Simulation summary

According to r2SCAN, HfTaCr2C4 (P2/m) (remark: not the ground state) has a formation energy of -0.4 eV/atom.
At the rVV10 level, C30H18 (P2_1/c) (under 6 GPa pressure) (remark: doubtful: the cell isn't fully relaxed) shows a volume of 8 Å³/atom. As measured, C30H18 (P21/c) at ambient pressure has a volume of 9.30 Å³/atom (100 K, diffraction).
According to r2SCAN, RuBaO3 (P2_1/m) has a bulk modulus of 130 GPa.
At the HSE06@PBE level, LiBGeO4 (I-4) (biaxially strained by -0.5% in the (110) plane) shows a calculated smallest direct gap of 6.932 eV.
At the GFN1-xTB (tight binding) level, Pb5Sn2Se7 (Immm) (Immm order with 43% unlike pairs) shows a lowest optical phonon at the zone centre (negative if imaginary) of 19.81 cm⁻¹.
At the PBE+U level, BeFe2O4 (Pnma) shows a formation energy of -2.1 eV/atom.
According to PBEsol, AlMo4W2Ti (R3m) (-2% [0001] uniaxial strain) has a volume of 15 Å³/atom.
According to HSE06, ordered LiMg0.5Cd0.5Sb (P-4m2) (remark: doubtful) has an electron effective mass of 0.29 m_e.
According to MACE-MPA-0 (machine-learned potential), HgCu2Sr2O2Se2 (I4/mmm) has a lowest optical phonon at the zone centre (negative if imaginary) of -38.75 cm⁻¹.
According to PET-OMAD-S (machine-learned potential), Pb4CdS5 (I4/mmm) (+1% [100] uniaxial strain) has an energy relative to the unstrained cell of 0.373 meV/atom and a uniaxial stress, positive in tension of 0.486 GPa.
According to SevenNet-l3i5 (machine-learned potential), Pb2STe (R-3m) has a shear modulus (Hill average) of 21.47 GPa, a Young's modulus (Hill average) of 55.12 GPa, an energy relative to the P4/mmm structure of -68.15 meV/atom, a Poisson's ratio (Hill average) of 0.283, a longitudinal speed of sound in a polycrystal of 3.041 km/s and a transverse speed of sound in a polycrystal of 1.672 km/s.
At the optPBE-vdW level, MgCuAgSiSe4 (I-4) shows an onset of strong absorption (10 per μm) of 1.879 eV, a reflectance at 589 nm of 27.13 %, a refractive index at 589 nm of 3.027, an extinction coefficient at 589 nm of 0.631, a refractive index at 193 nm of 2.157 and an extinction coefficient at 193 nm of 2.025.
According to r2SCAN, Ca3Cu2O4Cl2 (I4/mmm) has a density of states within about 0.4 eV of the Fermi level of 0.142 states/eV per atom.
According to TPSS, MnMg6As2 (P-62m) (-1.5% [0001] uniaxial strain) has a density of states within about 0.2 eV of the Fermi level of 0.541 states/eV per atom, a spin polarisation near the Fermi level of -59.17 % and a largest spin moment on one atom of 3.572 μB.
According to r²SCAN+rVV10, SnCuPd2 (Fm-3m) has a volume of 15 Å³/atom.
At the r²SCAN50 level, antiperovskite SnCa3O (Pm-3m) (under 2 GPa pressure) shows a calculated smallest direct gap of 2.367 eV.